Simulation summary

[HSE] BaGd2Se3 (C2/m), +1.6% biaxial strain in the (100) plane: DOS within ~0.4 eV of E_F = 0.357 states/eV per atom, highest spin magnetic moment among all atomic sites = 7.168 μB, strain energy per atom = 4.344 meV atom⁻¹, ⟨σ_∥⟩ (tension positive) = 1.519 GPa
[r²SCAN] VMnAl2 (P4/mmm, no. 123), -1.5% biaxial strain in the (001) plane (remark: doubtful): volume per atom = 14 Å³ per atom
[r²SCAN] BaYAlO4 (I4mm, no. 107): hole effective mass (harmonic mean over directions) = 1.444 m₀, Voigt–Reuss–Hill shear modulus = 76.41 GPa, E_Hill = 191.1 GPa, stiffness matrix element C11 = 233.5 GPa, stiffness matrix element C12 = 119.9 GPa
[GGA-PBEsol] FrAg2CuTe2 (C2/m, no. 12): calculated E_gap = 1.5 eV
[GGA-PBEsol] Ta2CoNiSi4 (Pm, no. 6): volume per atom = 13 Å³ per atom
[HSE06+D3(BJ)] C16H6S6 (C2/c, no. 15), at 2 GPa: m_e* = 2.28 m₀
[SevenNet-0+D3(BJ) (machine-learned potential)] KSbCl4 (C2/m): wavenumber of the lowest-lying optical phonon at the Brillouin zone centre (negative if imaginary) = -116.5 cm-1
[PET-OMAD-S (machine-learned potential)] gamma-lithium orthophosphate, +3% biaxial strain in the (010) plane: strain energy per atom = 6.073 meV atom⁻¹, ⟨σ_∥⟩ (tension positive) = 3.288 GPa
[SevenNet-l3i5 (machine-learned potential)] Ta2TiMo9 (Immm, no. 71): bulk modulus B_0 = 234 GPa
[r²SCAN] BaLi2O2 (I41/amd, no. 141): volume per atom = 16 Å³ per atom
[rMS-RPBEl] B20 cobalt monosilicide: calculated E_gap = 0.0 eV
[HSE] wolframite-type indium orthotantalate, +2% biaxial strain in the (010) plane: calculated E_gap = 5.1 eV
[DFT-LDA] Pd2Au3CuIn3 (P-62m, no. 189), at 5 GPa: DOS within ~0.2 eV of E_F = 0.320 states/eV per atom
[r²SCAN] K2HfHF5 (Amm2): optical transition energy (median) = 12.20 eV
[r²SCAN] mixed-valence perovskite CsAuBr3: calculated E_gap = 0.7 eV [experiment: band gap 1.6 eV (optical measurement)]
[r2SCAN-L] HgMg7S6Se2 (P3m1): hole effective mass (harmonic mean over directions) = 0.605 m₀